Computed values

Na3H2F (I4/mmm) by r2SCAN+D3(BJ)-ATM → static dielectric constant ε0 6.6
CuHfSc2 (P4/mmm), under uniaxial strain of +1% in the [001] direction by MACE-MPA-0 (machine-learned potential) → ΔE vs. the undeformed cell 0.382 meV atom⁻¹, σ (uniaxial, tension positive) 0.610 GPa
Sn2VSe6 (R-3) by r2SCAN+D3(BJ) (remark: not the ground state; doubtful) → E_f -0.49 eV atom⁻¹
InSbO3 (R3m), at 1.5 GPa by MACE-MPA-0 (machine-learned potential) → atomic volume 16.2 Å³ per atom
In3LiSc3Si2 (P-62m), constrained to the Sc3CuIn3Si2 lattice by r²SCAN → theoretical bandgap energy 0.00 eV
Sn2GePb5 (Cmm2) by r²SCAN → atomic volume 37.7 Å³ per atom
PtSr2H4 (I4/mmm) by r²SCAN (remark: without LO-TO splitting) → highest phonon wavenumber at q = 0 (without LO–TO splitting) 2063 1/cm
Ga2Zn2CaBa (P-3m1) by r²SCAN → density of states within about 0.2 eV of the Fermi energy 0.397 states/eV per atom, Drude ħω_p (rms average over x, y and z) 3.613 eV, Drude plasma frequency for light polarized in the basal plane 3.772 eV, intraband plasma frequency ωp (E ∥ c) 3.273 eV, directionally averaged resistivity–mean free path product 22.45 10⁻¹⁶ Ω m², resistivity–mean free path product in the basal plane 20.89 10⁻¹⁶ Ω m²
NiPt2Fe (P4/mmm) by SCAN → density of states within about 0.2 eV of the Fermi energy 0.602 states/eV per atom, Fermi velocity averaged over the Fermi surface 4.242 10⁵ m/s, electron spin polarization in an energy window around EF -49.06 %, maximum atom-resolved spin moment 3.472 μ_B
Ti6RuAlC4 (P-6m2) by r²SCAN → density of states within about 0.4 eV of the Fermi energy 0.370 states/eV per atom
Pd2VTiSi4 (P4/mmm) by PET-OMat-S (machine-learned potential) → bulk modulus 152 GPa
aluminum phosphate (I-4) by GGA-PBEsol → atomic volume 15.8 Å³ per atom; vs experiment: volume = 12.94 Å³/atom (diffraction)